monoclinic XeC2O4F2 (No. 12) by rVV10 → electron band mass 2.28 m0
monoclinic Fe3PtNi4 intermetallic (No. 12), ε_biax = -4.5% in the (010) plane by EAM (force field) → volume per atom 10.9 A^3/atom
tetragonal ScTiCoZn intermetallic (No. 99), constrained to the ScZrCoZn lattice by PBEsol+DMFT → max. long-lived d moment (PM state) 0.481 μ_B, largest instantaneous d-shell moment m_inst 1.690 μ_B, quasiparticle mass renormalisation 1.463
VNi7 (P-6m2) by DFT-PBEsol → elastic stiffness c44 71.10 GPa, isotropic Poisson ratio (VRH) 0.329, polycrystalline longitudinal sound velocity 6.301 km/s, transverse acoustic velocity vT in polycrystalline form 3.180 km/s, Debye temperature (elastic) 484.0 K
tetragonal LaPdAs (lanthanum palladium arsenide) (No. 109) by BEEF-vdW → volume per atom 23.3 A^3/atom
tetragonal AuPdSn4 intermetallic (No. 119) by SevenNet-l3i5 (machine-learned potential) (remark: without LO-TO splitting) → highest optical phonon frequency at Γ 137 cm^-1
tetragonal CoPt7Si2 (cobalt platinum silicide) (No. 139) by DFT-PBEsol → magnetization M 0.27 μB/atom
trigonal TlAgPtF6 (thallium silver platinum fluoride) (No. 149) by DD-r2SCANH → calculated lowest direct band-gap energy E_dir 5.087 eV
cubic WPbO4 (tungsten lead oxide) (No. 198) by r2SCAN+rVV10 → hole effective mass (harmonic mean over directions) 4.215 m0
tetragonal Y2CoPdC (yttrium cobalt palladium carbide) (No. 123) by DFT-HSE06 → calculated band-gap energy 0.00 eV
V4TaIr5 (P4/mmm) by MACE-MPA-0 (machine-learned potential) → bulk modulus 264 GPa
monoclinic V3NiCo4Si4 (vanadium nickel cobalt silicide) (No. 6) by DFT-r2SCAN (remark: doubtful) → volume per atom 11.8 A^3/atom
tetragonal ZrCd2Sb (zirconium cadmium antimonide) (No. 119), constrained to the ZrZn2Sb lattice by MS-PBEl → DOS near EF (about ±0.2 eV) 0.346 states/eV per atom, ⟨vF⟩ 5.538 10⁵ m/s
tetragonal AuSb4 (gold antimonide) (No. 88) by DFT-PBEsol (remark: doubtful: it relaxed to a cell whose proportions differ from the given one's by over 8%) → DOS near EF (about ±0.2 eV) 0.434 states/eV per atom
rhombohedral Pd8Ga6SnGe (palladium gallium tin germanide) (No. 146), +1% (0001) biaxial strain, out-of-plane dimension fixed by DFT-r2SCAN → average nearest-neighbor distance ⟨dNN⟩ 2.572 Å, smallest first-neighbour distance of palladium 2.550 Å, distance from Pd to its farthest first-shell neighbor 3.161 Å
rhombohedral Mg2Pb3SSe4 (No. 160) by PET-OMat-S (machine-learned potential) → formation enthalpy -0.72 eV atom⁻¹
cubic SrMoS3 (strontium molybdenum sulfide) (No. 221), P = 3 GPa by DFT-HSE06 → calculated band-gap energy 0.00 eV
MgPtGa (I4mm) by DFT-PBEsol → reflectance at 589 nm 51.56 %, refractive index at a wavelength of 589 nm 3.402, imaginary part of the refractive index at 589 nm 2.952, imaginary part of the refractive index at 193 nm 2.242
monoclinic Cd5Pb3S7Te (No. 8) by DFT-r2SCAN → calculated lowest direct band-gap energy E_dir 2.157 eV
monoclinic Mg3HgSSe3 (No. 6) by PET-OMAD-S (machine-learned potential) → bulk modulus 49 GPa
monoclinic MgSiO3 (No. 14), +3% (100) biaxial strain, out-of-plane dimension fixed by r2SCAN+D3(BJ) → calculated band-gap energy 5.51 eV; vs measured: unstrained MgSiO3 (enstatite, Pbca): band gap 8.8 eV (300 K, normal-incidence specular reflectance)
orthorhombic NTe (No. 63), initial space group P21/c by MACE-MPA-0 (machine-learned potential) (remark: doubtful: it includes the strain energy of another functional's geometry) → total-energy difference E − E_Cmcm 5.07 meV atom⁻¹
monoclinic HfSSe (No. 12), P = 1.5 GPa by r2SCAN+D3(BJ) → unit cell dimension a 24.32 Å, unit-cell edge length b 3.659 Å, c lattice constant 6.325 Å, density 7.046 g/cm3, average nearest-neighbor distance ⟨dNN⟩ 2.566 Å, smallest first-neighbour distance of selenium 2.644 Å
tetragonal TaRuCoGa intermetallic (No. 129) by DFT-PBEsol → volume per atom 13.5 A^3/atom
trigonal HfPt2S3Se3 (No. 156) by PET-MAD-S 1.6+D3(BJ) (machine-learned potential) → lowest Γ-point phonon frequency excluding acoustic modes (imaginary reported as negative) 24.16 cm^-1
γ-TiAl (P4/mmm), +1.5% shear strain between [110] and [001] by LDA (VWN) → DOS near EF (about ±0.2 eV) 0.939 states/eV per atom, ⟨vF⟩ 3.585 10⁵ m/s
2H-NbTe2 (No. 194) by HSE06+D3(BJ) → DOS near EF (about ±0.2 eV) 0.751 states/eV per atom
monoclinic C7H8Cl2O4 (No. 5), P = 2 GPa by r2SCAN+D3(BJ)-ATM → volume per atom 9.9 A^3/atom; vs measured: C7H8Cl2O4 (C2) at ambient pressure: volume 11.42 Å³/atom (100 K, diffraction)
tetragonal TiWMn intermetallic (No. 107), ε_biax = +2% in the (110) plane by DFT-HSE06 → calculated band-gap energy 0.00 eV
hexagonal LaFe2Ga intermetallic (No. 194) by DFT (LDA) → calculated band-gap energy 0.00 eV
triclinic C4H20B4Cl2P2O6 (No. 2) by rVV10 → volume per atom 10.0 A^3/atom
orthorhombic La2SbSe (No. 74) by SevenNet-0 (machine-learned potential) → Voigt–Reuss–Hill shear modulus 20.47 GPa, isotropic Young's modulus in the Voigt–Reuss–Hill (VRH) scheme 54.94 GPa, max. Γ phonon freq. (computed cell) 141.4 cm^-1, energy relative to the ordered P4/mmm structure -18.77 meV atom⁻¹, isotropic Poisson ratio (VRH) 0.342, polycrystalline longitudinal sound velocity 3.701 km/s